Formula & Space group & System & Method & Computed band-gap energy [eV] & expt. \\
\hline
RbMnCl3 & Pm-3m & - & HSE06 & 5.36 & - \\
ZnIn2Br4 & P21 & - & HSE06 & 3.31 & - \\
VSi$_{2}$O$_{2}$N$_{2}$ & P$\bar{3}$m1, no. 164 & - & r²SCAN+rVV10 & 1.57 & - \\
antimony trioxide & I2$_{1}$3, no. 199 & - & PBE & 3.92 & Sb2O3 (senarmontite, Fd-3m): band gap = 4.2 eV \\
ScAg$_{4}$ & I4/m, no. 87 & - & PBE & 0.00 & - \\
YBiO$_{2}$I$_{2}$ & P4mm, no. 99 & - & DD-r²SCANH with spin-orbit coupling & 2.61 & - \\
AlSbTe & Pmc2$_{1}$, no. 26 & - & r²SCANh & 2.12 & - \\
BaHfF6 & P-31c & - & HSE06 & 8.94 & - \\
TlNiF5 & C2/c & - & r²SCAN+U & 1.51 & - \\
Bi2Te2BrCl & Pm & - & r²SCAN+D3 & 1.53 & - \\
Tl$_{8}$Bi$_{2}$O$_{7}$ & P2, no. 3 & without spin polarization & r2SCAN & 0.93 & - \\
LiHgAsO$_{4}$ & I$\bar{4}$, no. 82 & - & HSE06 & 3.35 & - \\
alpha-platinum dioxide & P6$_{3}$mc, no. 186 & - & HSE06 & 3.01 & PtO2 (P-3m1): band gap = 1.8 eV (nanostructure, quoted from Jin et al.) \\
CaCoTc2O6 & R3 & - & r²SCAN+U & 1.83 & - \\
SnO2 & Cmmm & - & HSE06 & 0.75 & SnO2 (P42/mnm): band gap = 3.7 eV (n-type) \\
calcium peroxide & Pa$\bar{3}$, no. 205 & - & an optimally tuned hybrid & 7.91 & - \\